Computed values

Calculations on In3P2As (space group I-4m2) with PBE (remark: doubtful: the gap is so narrow that the bands may be crossed or inverted) yield a calculated band gap of 0.12 eV.

With WC, we obtain for Ga4As3P (space group P-43m) a volume of 22.4 Å³ per atom.

With r2SCAN+SOC, we obtain for the (11-20) surface of Ta2AsP (space group P-6m2) (5.0 Å film) a density of states within about 0.2 eV of the Fermi level of 0.491 states/eV per atom.

Calculations on a two-dimensional crystal of tetradymite-type Sb2SeTe2 (2 layers) with PW91 yield a calculated band gap of 0.39 eV. Measurements on bulk Sb2SeTe2 (R-3m) find a band gap of 0.34 eV (296 K, optical transmission).

With PET-OMAD-S (machine-learned potential), we obtain for the neutral point defect V_C (next to 3 Si and 1 Ta) in TaSiC2 (space group R3m) (28-atom cell, from the pure elements) a formation energy of 1.37 eV.

With HSE06, we obtain for a two-dimensional crystal of GeBiSbTe4 (space group R3m) (1 layer) a calculated band gap of 0.63 eV. As measured, bulk GeBiSbTe4 (trigonal, R-3m) has a band gap of 0.2 eV.

Calculations on a sheet of Bi2InSbTe6 (space group Pm) (2 layers) with PBEsol+D3(BJ) (remark: doubtful) yield an ionization energy of 5.16 eV.

Calculations on the neutral point defect W_Hf in HfWO5 (space group Pmc21) (28-atom cell, from the pure elements) with r²SCAN (remark: doubtful: it includes the strain energy of another functional's geometry) yield a formation energy of 5.77 eV.